DFT results

When the nickel gallium silicide Ni6GaSi2 in P-62m, No. 189 is calculated with r2SCAN meta-GGA, the cell volume per atom is 10.9 Å^3/atom. When Li2MnOSe in Pmma, No. 51 is calculated with r2SCAN meta-GGA, the cell volume per atom is 13.1 Å^3/atom. When Ag2BaGeSe4 in I222, No. 23 is calculated with r²SCAN+rVV10, the cell volume per atom is 26.4 Å^3/atom. Experimentally, it has a volume of 26.44 Å³/atom (diffraction). When Cr4B6O15 in P2_1, No. 4 is calculated with r²SCAN+U, the cell volume per atom is 10.6 Å^3/atom. We ran r2SCAN meta-GGA on α-ThSi2-type LaSi2 in I41/amd and found that its cell volume per atom is 21.9 Å^3/atom. We ran r2SCAN meta-GGA on the cesium potassium sodium phosphide Cs2K3NaP2 in P-6m2, No. 187 and found that its cell volume per atom is 36.7 Å^3/atom. When intermetallic Sc3MgCo2 in P4/mmm, No. 123 is calculated with r2SCAN meta-GGA, the cell volume per atom is 18.4 Å^3/atom. When AgBiOS in P4/nmm, No. 129 is calculated with DFT (PBE), the cell volume per atom is 18.3 Å^3/atom.